{"compound": "Sb3AlPAs3", "space_group": "Pm", "method": "PBE", "remark": "without LO-TO splitting", "highest optical phonon frequency at Γ [1/cm]": 331}
{"compound": "Ga3B2N5", "space_group": "I-4m2", "method": "LAK", "harmonic mean of the directional hole effective masses [m_e]": 0.531}
{"compound": "α-stannous oxide", "method": "r2SCAN+D3(BJ)-ATM", "remark": "without LO-TO splitting", "highest optical phonon frequency at Γ [1/cm]": 477}
{"compound": "MnCo3PbGa3 intermetallic", "space_group": "R3", "method": "optB88-vdW", "net magnetic moment μ [μ_B/atom]": 0.63}
{"compound": "HfTi5N6 (hafnium titanium nitride)", "space_group": "P-6m2", "method": "AM05", "density of states within about 0.4 eV of the Fermi energy [states/eV per atom]": 0.368}
{"compound": "ScSbGe2Te2", "space_group": "P4mm", "system": "(001) biaxial strain, ε_∥ = +1%, ε_⊥ = 0", "method": "PET-MAD-S 1.6 (machine-learned potential)", "energy difference ΔE with respect to the unstrained lattice [meV/atom]": 1.875, "half-trace of the in-plane stress tensor (compression negative) [GPa]": 1.217}
{"compound": "Al2SeS", "space_group": "P-6m2", "method": "PBE+D3(BJ)", "lattice constant a [Å]": 3.636, "cell length c [Å]": 15.99, "crystallographic density D_x [g/cm^3]": 2.994, "avg. NN distance r_NN [Å]": 2.382, "distance from aluminum to the closest atom in its first coordination shell [Å]": 2.337, "d_max from Al to its first coordination shell [Å]": 2.570}
{"compound": "NbRe intermetallic", "space_group": "Cmmm", "method": "PBEsol", "density of states within about 0.2 eV of the Fermi energy [states/eV per atom]": 0.583, "mean Fermi speed [10⁵ m/s]": 6.908}
{"compound": "Bi2RuScO6 (bismuth ruthenium scandium oxide)", "space_group": "R3", "method": "MACE-MPA-0 (machine-learned potential)", "cell volume per atom [Å³/atom]": 13.5}
{"compound": "cubic perovskite KNiF3", "space_group": "Pm-3m", "system": "+2.4% uniaxial strain along [110]", "method": "PBEsol+U", "maximum local spin moment [Bohr magnetons]": 1.804, "lab value": "unstrained KNiF3 (cubic, Pm-3m): ordered moment 2.2 μB (for Ni, 4.2 K)"}
{"compound": "In2GaP3 (indium gallium phosphide)", "space_group": "P3m1", "method": "PET-OMAD-S (machine-learned potential)", "E_form [eV per atom]": -0.24}
{"compound": "MgBe2N2 (magnesium beryllium nitride)", "space_group": "P-3m1", "method": "PBEsol+D3", "bulk modulus K [GPa]": 201}
{"compound": "NbTi3Si2Ge2", "space_group": "Pmmm", "system": "+1.5% [001] uniaxial strain", "method": "LDA", "computed band-gap energy [eV]": 0.00}
{"compound": "CsCdI2Br", "space_group": "Pmmm", "system": "+1.2% [010] uniaxial strain", "method": "LDA", "energy difference ΔE with respect to the unstrained lattice [meV/atom]": 0.812, "uniaxial tensile stress (negative in compression) [GPa]": 0.586}
{"compound": "RbNiMn3O8 (rubidium nickel manganese oxide)", "space_group": "C2/m", "method": "PBE+U", "net magnetic moment μ [μ_B/atom]": 0.77}
{"compound": "InAl5As6 (indium aluminum arsenide)", "space_group": "Pmm2", "method": "PBEsol", "cell volume per atom [Å³/atom]": 23.7}
{"compound": "Ni7AuIn4 intermetallic", "space_group": "P-6m2", "system": "at 8 GPa", "method": "PBEsol", "density of states within about 0.4 eV of the Fermi energy [states/eV per atom]": 0.633}
{"compound": "Hf3In2Ga3 intermetallic", "space_group": "P-6m2", "method": "LDA", "computed band-gap energy [eV]": 0.00}
{"compound": "CdCl2 (cadmium(II) chloride)", "space_group": "R-3m", "system": "shear strain of +1.5% between the [1-100] and [0001] directions", "method": "r2SCAN", "computed minimum vertical band gap [eV]": 4.142, "lab value": "unstrained CdCl2 (R-3m): band gap 6.4 eV (single crystal, near-normal-incidence reflectance)"}
{"compound": "K4CuAlF8 (potassium copper aluminum fluoride)", "space_group": "C2/m", "system": "biaxial ε_∥ = -2%, (001) plane", "method": "PBEsol", "lattice constant a [Å]": 13.73, "b-axis lattice constant [Å]": 3.749, "cell length c [Å]": 8.705, "crystallographic density D_x [g/cm^3]": 3.106, "avg. NN distance r_NN [Å]": 2.102, "distance from potassium to the closest atom in its first coordination shell [Å]": 2.449}
{"compound": "Ag2Mg2CO", "space_group": "R3m", "system": "(0001) biaxial strain, ε_∥ = +1.6%, ε_⊥ = 0", "method": "PBEsol", "density of states within about 0.2 eV of the Fermi energy [states/eV per atom]": 0.324, "energy difference ΔE with respect to the unstrained lattice [meV/atom]": 3.493, "half-trace of the in-plane stress tensor (compression negative) [GPa]": 2.288}
{"compound": "LuGdTe2 (lutetium gadolinium telluride)", "space_group": "R-3m", "method": "PET-OMat-S (machine-learned potential)", "cell volume per atom [Å³/atom]": 29.1}
{"compound": "TaW3Ag", "space_group": "Cm", "system": "at 2.5 GPa", "method": "r2SCAN", "cell volume per atom [Å³/atom]": 16.3}
{"compound": "CdHgZnS3", "space_group": "P3m1", "method": "PET-MAD-S 1.6 (machine-learned potential)", "C44 [GPa]": 16.16, "Poisson's ratio (Voigt–Reuss–Hill average)": 0.365, "aggregate compressional wave velocity V_P [km s⁻¹]": 3.935, "shear sound speed (polycrystalline) [km s⁻¹]": 1.813, "Θ_D (elastic) [K]": 212.1}